[LDA] trigonal ordered Si0.5Sn0.5 (space group No. 156), -0.5% biaxial strain in the (0001) plane: calculated smallest direct gap = 0.503 eV
[HSE06@PBE] fluorite CdF2 (space group Fm-3m), -2.4% biaxial strain in the (001) plane: calculated smallest direct gap = 5.574 eV [measured: unstrained CdF2 (Fm-3m): smallest direct gap 8.7 eV]
[HSE06@PBE] tetragonal lanthanum yttrium aluminum oxide LaYAl2O6 (space group No. 121): calculated bandgap = 5.43 eV
[GGA-PBEsol] Ruddlesden–Popper Ba3Sn2O7: electron effective mass = 0.36 m_0
[SevenNet-l3i5 (machine-learned potential)] monoclinic TiSiO4 (space group No. 5) (remark: without LO-TO splitting): top zone-centre optical mode = 1139 cm⁻¹
[HSE06@PBE] rhombohedral LaAlO3 (space group No. 167), +3% biaxial strain in the (11-20) plane, other dimensions held: calculated bandgap = 5.39 eV [measured: unstrained LaAlO3 (R-3c): band gap 5.6 eV (single crystal, optical measurement)]
[PET-OMat-S (machine-learned potential)] Co2AgCu (space group P-6m2): Voigt–Reuss–Hill shear modulus = 52.38 GPa, E_Hill = 140.0 GPa, c11 = 240.7 GPa, c12 = 138.7 GPa, c13 = 76.02 GPa, c33 = 233.0 GPa
[GGA-PBE] cubic CuZr intermetallic (space group No. 221): electronic density of states near the Fermi level (within about 0.2 eV) = 1.417 states/eV per atom, average v_F = 2.917 10⁵ m/s, maximum site-projected spin moment = 0.000 Bohr magnetons